Calculated properties

At the r2SCAN+rVV10 level, a (211)-oriented surface of cubic Ti6PbTe (space group Pm-3) shows a surface energy of 1.61 J/m².
According to r2SCAN+D3, hexagonal (SF3)(BF4) (space group P63mc) has an average volume per atom of 15.8 Å^3/atom. In the lab, (SF3)(BF4) (Pnma) shows a volume of 13.77 Å³/atom (diffraction).
According to r²SCAN, orthorhombic AgHg2PO4 (space group Pbam) has a modulus of rigidity of 26 GPa and a modulus of elasticity of 69 GPa.
According to r2SCAN+rVV10, orthorhombic TlNbSe3 (space group Cmc21) has an average volume per atom of 25.5 Å^3/atom.
According to r2SCAN+rVV10, orthorhombic CuBi (space group Pmma) has a modulus of rigidity of 15 GPa and a modulus of elasticity of 40 GPa.
According to r²SCAN, RbV3Mo2O14 (space group Cm) has a net magnetic moment μ of 0.00 μB per atom.
According to r2SCAN+U, monoclinic Ni2VO4F (space group P21/c) has a magnetic energy difference ΔE = E_other − EFM (lowest-energy other order) of -9 meV per magnetic atom.
According to r2SCAN+rVV10, a (021)-oriented surface of orthorhombic Ba3Ge (space group Cmcm) has a surface energy of 0.44 J/m².
At the r²SCAN level, AsP7 (space group P1) (carriers: holes, per-atom: 0.1) shows a r2SCAN-calculated critical temperature for superconductivity at a hole doping level of 0.1 per atom of 12.6 K, an anisotropic Tc at a doping of 0.1 holes per atom (r2SCAN) of 13.3 K, an electron-phonon coupling strength calculated with r2SCAN at a hole concentration of 0.1 per atom of 1.03 and an Allen–Dynes log-average phonon frequency (0.1 holes/atom, r2SCAN) of 14.9 meV.
At the r²SCAN level, a (100)-oriented surface of cubic Ni2InO4 (space group Fd-3m) shows an E_vac − EF of 5.32 eV.
According to r2SCAN+rVV10, rhombohedral HgIn (space group R-3m) has a modulus of rigidity of 8 GPa and a modulus of elasticity of 24 GPa.
According to HSE06, monoclinic SrHg3Ti4O12 (space group C2/m) has a theoretical minimum direct band gap of 3.22 eV.
According to PBEsol, with HSE06's band energies, hexagonal WSe2 (space group P63/mmc) has a percentage of n-type resistivity due to acoustic-phonon scattering, rounded to the nearest 5% of 25 %, an electron momentum relaxation time of 84 fs, a μe (best axis, full e–ph matrix elements) of 390 cm² V⁻¹ s⁻¹, an n-type Seebeck coefficient magnitude predicted by that model for 10¹⁸ carriers/cm³ of 460 μV/K, an electron density-of-states effective mass (HSE06) of 1.33 m₀ and a μn (basal plane) of 340 cm² V⁻¹ s⁻¹.
According to HSE06, Cs2Ni2O3 (space group C2/m) has a theoretical VBM–CBM gap of 2.75 eV.
At the r²SCAN level, hexagonal ScTiB4 (space group P6/mmm) (spin-orbit: if heavy) shows a line resistivity at 8 nm linewidth and 300 K (square cross-section, r2SCAN with any spin-orbit coupling correction) of 21.3 μΩ-cm.
At the the RPA on the rivals' mixture (on r2SCAN's orbitals) level, alpha-KrF2 (space group I4/mmm) shows a RPA energy with respect to decomposition products of 90 meV/atom.
At the r²SCAN level, triclinic ordered Mg0.5Cd0.5SiAsP (space group P1) shows a net magnetic moment μ of 0.00 μB per atom.
According to HSE06, Pb2Se5 (space group C2) (level: amset-hse06, length: 12, thickness: 3, oxide: 0.7, gates: 2, supply: 0.6, off: -8) has a min(1/τ_POP,e, 1/τ_POP,h) of 79.7 per ps.
According to the Bethe-Salpeter equation (on r2SCAN's bands), cubic Rb2GeCl6 (space group Fm-3m) has a BSE binding energy of the lowest singlet exciton of 1.163 eV, a splitting between the lowest singlet and the lowest bright exciton of 631 meV, an E(first non-dark singlet) − E(S1) of 631 meV, a total oscillator strength per unit volume of the lowest-energy bright exciton of 0.82 per nm³, a lowest bright exciton oscillator strength for optimally polarised light of 0.8 per nm³ and an exciton singlet–triplet splitting of 227.8 meV.
According to r²SCAN, a (001)-oriented surface of tetragonal Nb3Cu (space group P4/nmm) has an E_vac − EF of 4.63 eV.
At the r²SCAN level, the (110) surface of BeSiS3 (space group C2221) shows an E_vac − E_VBM of 6.50 eV.
According to r²SCAN, a (011)-oriented surface of orthorhombic SrIrO3 (space group Cmcm) has a surface energy of 1.23 J/m².
According to perturbation theory (r2SCAN), tetragonal ordered InAs0.5P0.5 (space group P-4m2) has an ε∞ (AMSET input) of 11.0.
According to r2SCAN+rVV10, cubic In3SnO6 (space group Ia-3) has an average volume per atom of 13.3 Å^3/atom.
According to r2SCAN+rVV10, cubic LiMgIrSn (space group F-43m) has a density ρ of 8.86 g/cm³, an energy above the convex hull of competing phases of -46 meV/atom, an energy of cohesion of 4.10 eV/atom and a Fermi-level density of states of 0.39 per eV per atom.
At the r²SCAN level, monoclinic Mg5Hf9N14 (space group C2/m) shows a K0 of 227 GPa.
According to HSE06, monoclinic LaSbSiO6 (space group P21/m) has a theoretical minimum direct band gap of 4.59 eV.
At the HSE06, of the electrons alone, at long wavelengths level, tetragonal In5Ta5O4(CN2)F20 (space group P4mm) shows a refractive index of 1.637 and a n_max − n_min of 0.278.
According to r²SCAN, CsAuAl2Te4 (space group C2/c) has a ΔEf of -0.64 eV/atom.
At the a calculation of effective masses (r2SCAN on HSE06's structure, without spin-orbit coupling) level, trigonal Al2OSe2 (space group P-3m1) (remark: or more) shows a largest principal effective mass of holes of 50 m₀.
According to PBEsol, the (112) surface of Ta5VRe4 (space group P4/mmm) has a surface energy of 3.46 J/m².
According to r²SCAN, a (010)-oriented surface of orthorhombic Y3GeS2 (space group Immm) has an E_vac − EF of 2.79 eV.